Computed values

We ran Boltzmann equation in r2SCAN on Sr3SiO5 [P4/ncc, No. 130] and found that its ratio of coherence conductivity κc to total lattice thermal conductivity κL at 300 K (BTE with the r2SCAN functional) is 28.22 %, its lattice thermal conductivity anisotropy κ_max/κ_min at 300 K (r2SCAN) is 1.25, its minimum over directions of the r2SCAN lattice thermal conductivity (LTC) at 300 K is 1.54 W/mK, its average frequency-normalised phonon broadening at 300 K at the r2SCAN level is 3.3 % and its lattice thermal conductivity (κxx + κyy + κzz)/3 at 300 K (r2SCAN, BTE) is 1.80 W/mK.
When SnS2 (P-3m1) is measured, the thermal conductivity is 3.45 W/(m K) (nanostructure, 16 nm, in the basal plane, 295 K, microfabricated thermoelectric measurement platform). When SnS2 [Fd-3m, No. 227] is calculated with Boltzmann equation in r2SCAN, the ratio of coherence conductivity κc to total lattice thermal conductivity κL at 300 K (BTE with the r2SCAN functional) is 4.89 %, the anisotropy factor κ_lat(max)/κ_lat(min) at T = 300 K from the BTE with the r2SCAN meta-GGA is 1.00, the smallest principal value of the lattice thermal conductivity tensor at 300 K from the Boltzmann transport equation with r²SCAN is 6.50 W/mK, the r2SCAN Boltzmann-equation mean phonon linewidth relative to frequency at 300 K is 1.93 % and the r²SCAN-calculated mean κph at 300 K is 6.5 W/mK.
We ran Boltzmann equation in r2SCAN on CdGa4O7 [C2/c, No. 15] and found that its ratio of coherence conductivity κc to total lattice thermal conductivity κL at 300 K (BTE with the r2SCAN functional) is 8.45 %, its anisotropy factor κ_lat(max)/κ_lat(min) at T = 300 K from the BTE with the r2SCAN meta-GGA is 1.65, its smallest principal value of the lattice thermal conductivity tensor at 300 K from the Boltzmann transport equation with r²SCAN is 4.26 W/mK, its r2SCAN Boltzmann-equation mean phonon linewidth relative to frequency at 300 K is 1.46 % and its r²SCAN-calculated mean κph at 300 K is 5.34 W/mK.
When CdAs2 [I4122] is calculated with Boltzmann equation in r2SCAN+rVV10, the ratio of coherence conductivity κc to total lattice thermal conductivity κL at 300 K (BTE with the r2SCAN functional) is 3.00 %, the r2SCAN+rVV10 anisotropy ratio (max/min) of the lattice thermal conductivity at 300 K is 2.03, the lowest directional κL at 300 K (r2SCAN+vdW) is 2.72 W/mK, the average frequency-normalised phonon broadening at 300 K from r2SCAN including dispersion interactions is 1.8 % and the lattice thermal conductivity (κxx + κyy + κzz)/3 at 300 K (r2SCAN, BTE) is 3.65 W/mK.
We ran Boltzmann equation in r2SCAN on Mg2NbN3 [C2/c, No. 15] and found that its ratio of coherence conductivity κc to total lattice thermal conductivity κL at 300 K (BTE with the r2SCAN functional) is 2.10 %, its anisotropy factor κ_lat(max)/κ_lat(min) at T = 300 K from the BTE with the r2SCAN meta-GGA is 2.29, its minimum over directions of the r2SCAN lattice thermal conductivity (LTC) at 300 K is 14.0 W/mK, its r2SCAN Boltzmann-equation mean phonon linewidth relative to frequency at 300 K is 1.34 % and its lattice thermal conductivity (κxx + κyy + κzz)/3 at 300 K (r2SCAN, BTE) is 19.96 W/mK.
In the lab, CdGeP2 (I-42d) shows a thermal conductivity of 11 W/(m K) (300 K). When chalcopyrite CdGeP2 is calculated with Boltzmann equation in r2SCAN, the ratio of coherence conductivity κc to total lattice thermal conductivity κL at 300 K (BTE with the r2SCAN functional) is 0.97 %, the anisotropy factor κ_lat(max)/κ_lat(min) at T = 300 K from the BTE with the r2SCAN meta-GGA is 1.00, the smallest principal value of the lattice thermal conductivity tensor at 300 K from the Boltzmann transport equation with r²SCAN is 13.97 W/mK, the r2SCAN Boltzmann-equation mean phonon linewidth relative to frequency at 300 K is 0.68 % and the lattice thermal conductivity (κxx + κyy + κzz)/3 at 300 K (r2SCAN, BTE) is 13.97 W/mK.
When ZnInAsSe [R3m, No. 160] is calculated with Boltzmann equation in r2SCAN+rVV10, the ratio of coherence conductivity κc to total lattice thermal conductivity κL at 300 K (BTE with the r2SCAN functional) is 0.81 %, the anisotropy factor κ_lat(max)/κ_lat(min) at T = 300 K from the BTE with the r2SCAN meta-GGA is 1.08, the smallest principal value of the lattice thermal conductivity tensor at 300 K from the Boltzmann transport equation with r²SCAN is 9.84 W/mK, the r2SCAN Boltzmann-equation mean phonon linewidth relative to frequency at 300 K is 1.56 % and the lattice thermal conductivity (κxx + κyy + κzz)/3 at 300 K (r2SCAN, BTE) is 10.10 W/mK.
We ran Boltzmann equation in r2SCAN on Mg2Pt3O8 [R-3m, No. 166] and found that its ratio of coherence conductivity κc to total lattice thermal conductivity κL at 300 K (BTE with the r2SCAN functional) is 1.60 %, its anisotropy factor κ_lat(max)/κ_lat(min) at T = 300 K from the BTE with the r2SCAN meta-GGA is 2.22, its smallest principal value of the lattice thermal conductivity tensor at 300 K from the Boltzmann transport equation with r²SCAN is 11.95 W/mK, its average frequency-normalised phonon broadening at 300 K at the r2SCAN level is 1.4 % and its r²SCAN-calculated mean κph at 300 K is 21.67 W/mK.
When CuCdAlS3 [Cm, No. 8] is calculated with Boltzmann equation in r2SCAN, the ratio of coherence conductivity κc to total lattice thermal conductivity κL at 300 K (BTE with the r2SCAN functional) is 1.63 %, the anisotropy factor κ_lat(max)/κ_lat(min) at T = 300 K from the BTE with the r2SCAN meta-GGA is 1.42, the smallest principal value of the lattice thermal conductivity tensor at 300 K from the Boltzmann transport equation with r²SCAN is 4.84 W/mK, the r2SCAN Boltzmann-equation mean phonon linewidth relative to frequency at 300 K is 3.09 % and the lattice thermal conductivity (κxx + κyy + κzz)/3 at 300 K (r2SCAN, BTE) is 5.70 W/mK.
When Ba3Ir(CN)3 [P63/m, No. 176] is calculated with Boltzmann equation in r2SCAN, the ratio of coherence conductivity κc to total lattice thermal conductivity κL at 300 K (BTE with the r2SCAN functional) is 8.21 %, the anisotropy factor κ_lat(max)/κ_lat(min) at T = 300 K from the BTE with the r2SCAN meta-GGA is 1.85, the smallest principal value of the lattice thermal conductivity tensor at 300 K from the Boltzmann transport equation with r²SCAN is 1.54 W/mK, the r2SCAN Boltzmann-equation mean phonon linewidth relative to frequency at 300 K is 3.65 % and the lattice thermal conductivity (κxx + κyy + κzz)/3 at 300 K (r2SCAN, BTE) is 1.98 W/mK.
We ran Boltzmann equation in r2SCAN on Ho2MgTiO6 [P21/c, No. 14] and found that its ratio of coherence conductivity κc to total lattice thermal conductivity κL at 300 K (BTE with the r2SCAN functional) is 9.88 %, its anisotropy factor κ_lat(max)/κ_lat(min) at T = 300 K from the BTE with the r2SCAN meta-GGA is 1.09, its minimum over directions of the r2SCAN lattice thermal conductivity (LTC) at 300 K is 4.82 W/mK, its r2SCAN Boltzmann-equation mean phonon linewidth relative to frequency at 300 K is 2.52 % and its lattice thermal conductivity (κxx + κyy + κzz)/3 at 300 K (r2SCAN, BTE) is 5.01 W/mK.
When Ga2Si2O7 [P21/c, No. 14] is calculated with Boltzmann equation in r2SCAN, the ratio of coherence conductivity κc to total lattice thermal conductivity κL at 300 K (BTE with the r2SCAN functional) is 3.65 %, the anisotropy factor κ_lat(max)/κ_lat(min) at T = 300 K from the BTE with the r2SCAN meta-GGA is 1.32, the smallest principal value of the lattice thermal conductivity tensor at 300 K from the Boltzmann transport equation with r²SCAN is 8.71 W/mK, the r2SCAN Boltzmann-equation mean phonon linewidth relative to frequency at 300 K is 1.48 %, the lattice thermal conductivity (κxx + κyy + κzz)/3 at 300 K (r2SCAN, BTE) is 10.25 W/mK and the isotropically averaged lattice contribution to the thermal conductivity for a crystallite size of 20 nm at 300 K (DFT, r2SCAN) is 3.32 W/mK.
We ran Boltzmann equation in r2SCAN on Zr3SnO8 [P-43m, No. 215] and found that its ratio of coherence conductivity κc to total lattice thermal conductivity κL at 300 K (BTE with the r2SCAN functional) is 16.07 %, its anisotropy factor κ_lat(max)/κ_lat(min) at T = 300 K from the BTE with the r2SCAN meta-GGA is 1.00, its smallest principal value of the lattice thermal conductivity tensor at 300 K from the Boltzmann transport equation with r²SCAN is 4.17 W/mK, its r2SCAN Boltzmann-equation mean phonon linewidth relative to frequency at 300 K is 3.52 % and its r²SCAN-calculated mean κph at 300 K is 4.17 W/mK.
When chalcopyrite BeGeP2 is calculated with Boltzmann equation in r2SCAN, the ratio of coherence conductivity κc to total lattice thermal conductivity κL at 300 K (BTE with the r2SCAN functional) is 0.34 %, the anisotropy factor κ_lat(max)/κ_lat(min) at T = 300 K from the BTE with the r2SCAN meta-GGA is 1.05, the smallest principal value of the lattice thermal conductivity tensor at 300 K from the Boltzmann transport equation with r²SCAN is 66.40 W/mK, the r2SCAN Boltzmann-equation mean phonon linewidth relative to frequency at 300 K is 0.21 % and the r²SCAN-calculated mean κph at 300 K is 67.6 W/mK.
We ran Boltzmann equation in r2SCAN on NdBi2O4Cl [P4/mmm, No. 123] and found that its ratio of coherence conductivity κc to total lattice thermal conductivity κL at 300 K (BTE with the r2SCAN functional) is 3.78 %, its anisotropy factor κ_lat(max)/κ_lat(min) at T = 300 K from the BTE with the r2SCAN meta-GGA is 7.25, its smallest principal value of the lattice thermal conductivity tensor at 300 K from the Boltzmann transport equation with r²SCAN is 1.10 W/mK, its average frequency-normalised phonon broadening at 300 K at the r2SCAN level is 3.2 % and its lattice thermal conductivity (κxx + κyy + κzz)/3 at 300 K (r2SCAN, BTE) is 5.70 W/mK.
We ran Boltzmann equation in r2SCAN on double perovskite LiLa2OsO6 and found that its ratio of coherence conductivity κc to total lattice thermal conductivity κL at 300 K (BTE with the r2SCAN functional) is 11.00 % and its r2SCAN Boltzmann-equation mean phonon linewidth relative to frequency at 300 K is 3.40 %.